When trigonal ordered InAs0.5Sb0.5 in P3m1, trigonal is calculated with SevenNet-l3i5 (machine-learned potential) (remark: without LO-TO splitting), the highest-frequency Γ mode without LO–TO splitting is 197 cm-1.
When ZnSiO3 in C2/m is calculated with PBE+D3(BJ), the E_f is -2.21 eV/atom. Measurements on ZnSiO3 (phase not stated) find a formation enthalpy of -1260 kJ/mol (298 K).
When trigonal NiGeS2 in P-3m1, trigonal is calculated with PBEsol, the computed bandgap energy is 0.00 eV.
We ran HSE06@PBE on GeSn5N8 in F-43m (-3% uniaxial strain along [001]) and found that its computed bandgap energy is 1.49 eV.
We ran r2SCAN+D4 on rhombohedral BiSbSe3 in R3m, rhombohedral and found that its computed bandgap energy is 0.15 eV.
We ran PET-OMAD-S (machine-learned potential) on orthorhombic Sn2AuAg5 in Pmm2, orthorhombic and found that its E_f is -0.06 eV/atom.
When cubic KTaO3 (KTO) in Pm-3m, cubic (+1.6% biaxial strain in the (111) plane) is calculated with PBE (remark: without LO-TO splitting), the highest-frequency Γ mode without LO–TO splitting is 492 cm-1. Measurements on unstrained KTaO3 (Pm-3m) find a highest zone-centre phonon of 543 cm⁻¹ (powder, 300 K, infrared reflectivity).
We ran PET-OMat-S (machine-learned potential) on tetragonal Nb2HfBa3O9 in P4/mmm, tetragonal (at 3 GPa) and found that its volume is 14.2 A^3/atom.